Simulation summary

LDA predicts that Ti2Al3 (P4/m) has a cell volume per atom of 15 A^3/atom.
rev-vdW-DF2 predicts that B2 rhodium aluminide (Pm-3m) (-3% biaxial strain parallel to (110)) (remark: without LO-TO splitting) has a highest optical phonon frequency at Γ of 338 cm⁻¹.
LDA predicts that Hf2Si (dihafnium silicide) (I4/mcm) has an E_f of -0.8 eV per atom. Experiment gives it a formation enthalpy of -190 kJ/mol, or -0.65 eV/atom (298 K).
r2SCAN gives Na2MgC2O6 (R-3m) an E_f of -2.1 eV per atom.
PBEsol predicts that AgPt (P4/nmm) has an elastic constant C13 of 153.3 GPa, an elastic constant C33 of 230.7 GPa, an elastic constant C44 of 70.62 GPa, a Poisson's ratio (Voigt–Reuss–Hill average) of 0.354, a longitudinal acoustic velocity (polycrystalline average) of 4.078 km s⁻¹ and a polycrystalline transverse sound velocity of 1.936 km s⁻¹.
r2SCAN predicts that Co4Ge (I4/m) has a magnetization M of 1.3 μB/atom.
PBEsol predicts that In2B3As3Sb2 (Imm2) (at 16 GPa) has a unit cell dimension b of 3.635 Å and a density of 6.910 g/cm³.
HSEsol predicts that Ti6ZnSi (Pm-3) has a near-Fermi-level density of states (DOS, window half-width ≈ 0.2 eV) of 0.713 states/eV per atom, a modulus of rigidity (Hill average) of 76.64 GPa, a VRH-averaged elastic modulus E of 194.0 GPa, an elastic constant C11 of 236.6 GPa, an elastic constant C12 of 88.41 GPa and an elastic constant C44 of 78.41 GPa.
r2SCAN gives Hf8Rh2AgAu (I4/mmm) (-1% biaxial strain parallel to (110)) (remark: without LO-TO splitting) a highest optical phonon frequency at Γ of 179 cm⁻¹.
LDA gives In3BP4 (P-4m2) an E_f of 0.0 eV per atom.
r2SCAN predicts that YWN3 (R3c) (at p = 5 GPa) has a cell volume per atom of 12 A^3/atom.
HSE06 gives MgSnTe (F-43m) a calculated bandgap of 0.0 eV.
PBEsol gives ordered YTe0.75Se1.25 (Fmm2) a bulk modulus B0 of 75 GPa.
HSE06 gives VInPF6 (P3) an E_f of -2.4 eV per atom.
r2SCAN gives ordered La2PtSi0.5Ge2.5 (Fmm2) a near-Fermi-level density of states (DOS, window half-width ≈ 0.4 eV) of 0.427 states/eV per atom, a largest normal-mode wavenumber at the simulation cell's Brillouin-zone center of 352.0 cm⁻¹ and an energy relative to the composition-weighted average of La2PtGe3 and La2PtSi3 in their Pmm2 forms of 0.303 meV/atom.
rigid-ion Morse (force field) predicts that ordered Mg0.125Zn0.875O (P3m1) (-3% biaxial strain parallel to (0001)) has an E(ε) − E(0) of 13.33 meV/atom and an average of the two in-plane principal stresses (tension taken as positive) of -6.384 GPa.
PBEsol predicts that kesterite-type copper zinc tin selenide (+1% (100) biaxial strain, out-of-plane dimension fixed) has an E(ε) − E(0) of 1.964 meV/atom and an average of the two in-plane principal stresses (tension taken as positive) of 1.359 GPa.
HSE06 predicts that BaCaTiSnO6 (F-43m) has a calculated bandgap of 4.9 eV.
optB88-vdW predicts that InAl6Sb7 (R3m) (remark: doubtful: it includes the strain energy of another functional's geometry) has an E_f of -0.2 eV per atom.
LDA gives cubic BaNbO3 a cell volume per atom of 13 A^3/atom. Measurements on BaNbO3 (Pm-3m) find a volume of 13.18 Å³/atom (diffraction).
PBEsol gives Ag2PbO2 (silver plumbite) (C2/c) (+2.4% (010) biaxial strain, out-of-plane dimension fixed) a wavenumber of the lowest-lying optical phonon at the Brillouin zone centre (negative if imaginary) of 37.10 cm⁻¹, an average high-frequency dielectric constant of 7.897 and a long-wavelength index of refraction (isotropic average) of 2.810.
r²SCAN-L gives CaAg2Cu4 (I4/mmm) (remark: doubtful: it includes the strain energy of another functional's geometry) an E_f of 0.0 eV per atom.
r2SCAN predicts that Ta2NbWC2 (P3m1) has a ρ0 × λ (∥ c) of 13.64 10⁻¹⁶ Ω m².
PBEsol predicts that NaSr2InI2Br4 (P1) (at 1 GPa) (remark: without LO-TO splitting) has a highest optical phonon frequency at Γ of 163 cm⁻¹.
SevenNet-0 (machine-learned potential) predicts that TaPtAl (F-43m) (ε_[110] = -1.2%, uniaxial) has an E(ε) − E(0) of 0.720 meV/atom and a σ (uniaxial, tension positive) of -0.941 GPa.
TASK gives Sc2S2Se (Immm) a calculated minimum direct band gap of 2.394 eV.
MS2 predicts that ordered Ga0.8Al0.2P0.4As0.6 (R3m) (-1.5% biaxial strain parallel to (0001)) has a calculated minimum direct band gap of 1.515 eV.
r2SCAN predicts that AuSnBi (F-43m) has a near-Fermi-level density of states (DOS, window half-width ≈ 0.2 eV) of 0.372 states/eV per atom, a mean Fermi velocity ⟨vF⟩ of 7.409 10⁵ m/s, an elastic constant C11 of 97.17 GPa, an elastic constant C12 of 57.88 GPa and an elastic constant C44 of -0.80 GPa.
r2SCAN gives TaVPd10 (C2/m) a magnetization M of 0.1 μB/atom.
HSE06 gives Nb2Al3 (P4/m) a near-Fermi-level density of states (DOS, window half-width ≈ 0.2 eV) of 0.375 states/eV per atom.
PBEsol gives La6Sn3O2 (I4/mmm) an E_f of -1.6 eV per atom.
mBJ predicts that ordered Cd0.25Zn0.75S0.75Te0.25 (Cm) (remark: doubtful) has a direction-averaged hole mass mh (harmonic mean) of 0.535 m_e.